crystal  space group  system  method  remark  result  measured
ordered ZnS0.75Te0.25  R3m  -  DFT-HSE06  -  atomic volume 22.1 A^3/atom  -
GaIn2BSbP3  Pmm2  -  PET-OMAD-S (machine-learned potential)  -  polycrystalline P-wave velocity 4.805 km/s; transverse sound velocity vt of the polycrystalline aggregate 2.522 km/s; elastic Debye temperature θD 300.0 K  -
ordered K0.5Li0.5O  P6_3/mmc  -  DFT-r2SCAN  -  volumetric mass density 2.543 g/cm³; mean nearest-neighbour distance 1.942 Å; a-axis length 3.403 Å; lattice parameter c 10.16 Å; average of the 6 shortest interatomic distances from the K site 2.657 Å  -
MgScRhSn  F-43m  -  HISS  without LO-TO splitting  highest phonon wavenumber at q = 0 (without LO–TO splitting) 256 cm^-1  -
TaScMg2O6  R3  -  r²SCAN+rVV10  -  electron band mass 1.77 m_e  -
Nb2MoIn9  Fmmm  -  PET-OMat-S (machine-learned potential)  -  atomic volume 21.2 A^3/atom  -
Fr2MoCuI6  Fm-3m  at 1.5 GPa  PBEsol+SOC  not the ground state  largest atomic spin magnetic moment 2.379 Bohr magnetons; largest magnitude of the atomic orbital moment μL 0.007 Bohr magnetons  -
Hf3ScAg4  I4mm  -  SOGGA11  -  formation enthalpy -0.13 eV/atom  -
Rb2Ca2SbBi  P4mm  uniaxially strained by +1.5% along [100]  DFT-r2SCAN  -  atomic volume 42.4 A^3/atom  -
Mo3ZrC4  I4/mmm  -  DFT (LDA)  -  electronic density of states near the Fermi level (within about 0.2 eV) 0.565 states/eV per atom  -
La6As2SbBi3  C2/m  pressurized to 6 GPa  r²SCAN+SOC  -  electronic density of states near the Fermi level (within about 0.4 eV) 0.188 states/eV per atom  -
SrYPtGa  Amm2  -  DFT-r2SCAN  -  volumetric mass density 7.005 g/cm³; mean nearest-neighbour distance 2.830 Å; a-axis length 4.007 Å; lattice parameter b 4.111 Å; lattice parameter c 12.70 Å; average of the 7 shortest interatomic distances from the Sr site 3.339 Å  -
Pt4Ti3  I4/mmm  uniaxially strained by -1.6% along [100]  DFT-r2SCAN  -  electronic density of states near the Fermi level (within about 0.2 eV) 0.717 states/eV per atom; E_strain 1.067 meV/atom; axial stress under uniaxial loading (tensile positive) -1.280 GPa  -
Ti4C2SiSn  P-6m2  -  DFT-r2SCAN  -  electronic density of states near the Fermi level (within about 0.2 eV) 0.395 states/eV per atom  -
TaNaOCl4  C2  -  HSE06+D3(BJ)  doubtful  hole effective mass mh* harmonically averaged over directions 2.620 m_e  -
Zn3MgSe2Te2  Pm  keeping the CdZn3Se2Te2 lattice  DFT-HSE06  -  mean nearest-neighbour distance 2.547 Å; average of the 4 shortest interatomic distances from the Mg site 2.661 Å  -
InZn3AgO5  P1  -  DFT-HSE06  -  calculated band gap 1.43 eV  -
YCsSe2  P-3m1  -  MS0  -  calculated min. direct gap 2.705 eV  -
LiSrCuF6  P312  +0.75% uniaxial strain along [1-100]  DFT-HSE06  without LO-TO splitting  highest phonon wavenumber at q = 0 (without LO–TO splitting) 524 cm^-1  -
SnMgAu2Sr  I-4m2  -  r²SCAN+SOC  -  atomic volume 24.0 A^3/atom  -
Mn2SrSb2  P-3m1  -  DFT-PBEsol  not the ground state  magnetization M 1.33 μB/atom  -
CaZrN2  R-3m  at 4.5 GPa  DFT-r2SCAN  without LO-TO splitting  highest phonon wavenumber at q = 0 (without LO–TO splitting) 631 cm^-1  -
Cd3LiRbO4  Cm  uniaxially strained by +1% along [010]  GW (G0W0@HSE06)  -  calculated min. direct gap 2.322 eV  -
Ir6CoFe2  P-31m  -  HISS  -  atomic volume 13.5 A^3/atom  -
TiSi2C3  P6_3mc  uniaxially strained by +1% along [0001]  DFT-r2SCAN  -  a-axis length 3.140 Å; lattice parameter c 15.91 Å; volumetric mass density 3.425 g/cm³; mean nearest-neighbour distance 1.918 Å; shortest C–neighbor distance in the first coordination shell 1.895 Å; longest C bond length in the first coordination shell 2.104 Å  -
wurtzite magnesium telluride  -  uniaxially strained by -3% along [11-20]  DFT (LDA)  -  static dielectric constant 7.8  unstrained MgTe (β, wurtzite, P63mc): static permittivity 6.1
B3As2Sb  I-4m2  (001)-plane biaxial strain: -1%  DFT-r2SCAN  -  atomic volume 14.9 A^3/atom  -
Po3Se2S4  P1  -  SCAN+rVV10  doubtful  electron band mass 0.26 m_e  -
tetragonal strontium carbide  I4/mmm  (001) in-plane biaxial strain of -4.5%, no out-of-plane cell relaxation  MACE-MPA-0+D3(BJ) (machine-learned potential)  -  E_strain 44.80 meV/atom; average in-plane stress (tensile positive) -9.681 GPa  -
gurimite (barium orthovanadate)  -  -  DD-r²SCANH  -  calculated band gap 6.67 eV  band gap 3.57 eV (powder, UV-vis diffuse reflectance)
ZnRhHf4  P4/mmm  (001)-plane biaxial strain: +2%  optB88-vdW  -  calculated band gap 0.00 eV  -
ReFeCo  P3m1  -  PET-OMat-S (machine-learned potential)  -  B0 180 GPa  -